Simulation summary

MgZnSe2 [Pmn21] by PBEsol → calculated lowest direct bandgap 1.735 eV
1T-germanium diiodide, under biaxial strain of +0.75% in the (0001) plane by HISS → calculated lowest direct bandgap 2.881 eV [observed: unstrained GeI2 (P-3m1): band gap 2.59 eV (optical measurement)]
orthorhombic ZnMg₂STe₂ [Imm2] by HSE06 → calculated lowest direct bandgap 2.498 eV, harmonic mean of the directional hole effective masses 0.424 m0
monoclinic HgCu₂GeS₂Se₂ [C2] by HSE06 → calculated lowest direct bandgap 0.833 eV, harmonic mean of the directional hole effective masses 0.247 m0
ScInAlN3 [P3m1] by QSGW → calculated lowest direct bandgap 4.030 eV
tetragonal ordered Mg₀.₂₅Cd₀.₂₅Zn₀.₅O [I4̄m2] by M06-2X → calculated lowest direct bandgap 7.359 eV
zincblende Si₀.₅Ge₀.₅, (110) in-plane biaxial strain of +2%, no out-of-plane cell relaxation by HSE06 → calculated lowest direct bandgap 1.997 eV
tetragonal ordered AuBr₀.₅I₀.₅ [P4̄2₁m], under 1 GPa by r²SCAN+D3(BJ) → calculated lowest direct bandgap 1.804 eV
CrSi2 [Fddd] by r2SCAN (remark: doubtful: the gap is so narrow that the bands may be crossed or inverted) → calculated lowest direct bandgap 0.581 eV [observed: CrSi2 (P6222): smallest direct gap 0.67 eV (optical absorption)]
tetragonal indium tin fluoride (In₂SnF₄) [I4/mmm] by HISS → calculated lowest direct bandgap 2.966 eV
cubic vanadium iron antimonide (VFeSb) [F4̄3m] by GW (G₀W₀@PBEsol) → calculated lowest direct bandgap 0.962 eV
orthorhombic ordered HgS₀.₄Se₀.₄Te₀.₂ [Imm2] by M08-SO → calculated lowest direct bandgap 0.893 eV
α-lithium oxide, (110) in-plane biaxial strain of +2.4%, no out-of-plane cell relaxation by HSE06 → calculated lowest direct bandgap 6.734 eV
monoclinic Mg₃RbKGeP₄ [P2], under uniaxial strain of +2.4% in the [001] direction, other dimensions fixed by r2SCAN → calculated lowest direct bandgap 1.606 eV
monoclinic OsCs₂O₂F₄ [C2/m], under uniaxial strain of -1.2% in the [001] direction by DD-r²SCANH → calculated lowest direct bandgap 5.595 eV
tetragonal scandium silver gallium sulfide (ScAg₂GaS₄) [I4̄] by HSE12s → calculated lowest direct bandgap 3.244 eV, harmonic mean of the directional hole effective masses 2.217 m0, Hill-averaged shear modulus GH 15.79 GPa, Young's modulus (Voigt–Reuss–Hill average) 43.54 GPa, elastic stiffness c11 72.15 GPa, elastic stiffness c12 51.66 GPa
In2Al3As3P2 [R3m], at 1.5 GPa by HSE06 → calculated lowest direct bandgap 2.318 eV
tetragonal magnesium boron nitride [P4/mmm], under 8 GPa by r²SCANh → calculated lowest direct bandgap 1.459 eV
trigonal ordered La₃CuSi₀.₅Ge₀.₅Se₇ [P3] by PBEsol → calculated lowest direct bandgap 1.400 eV
wurtzite zinc telluride [P6₃mc] by HSEsol → calculated lowest direct bandgap 2.134 eV [observed: ZnTe (P63mc): band gap 2.3 eV (nanostructure, micro-photoluminescence of single nanowires at room temperature)]
monoclinic strontium titanate [P2₁/m], under uniaxial strain of -1.5% in the [001] direction by PBEsol → calculated lowest direct bandgap 4.176 eV [observed: unstrained SrTiO3 (cubic perovskite, Pm-3m): smallest direct gap 3.75 eV]
orthorhombic arsenic pentasulfide [Fdd2] by HSE06 → calculated lowest direct bandgap 3.213 eV, harmonic mean of the directional hole effective masses 0.812 m0
AgGaSe2O8 [C2/m] by r2SCAN → calculated lowest direct bandgap 1.774 eV
rhombohedral Sc₂CS [R3m], under biaxial strain of +1% in the (0001) plane by r²SCANh → calculated lowest direct bandgap 1.491 eV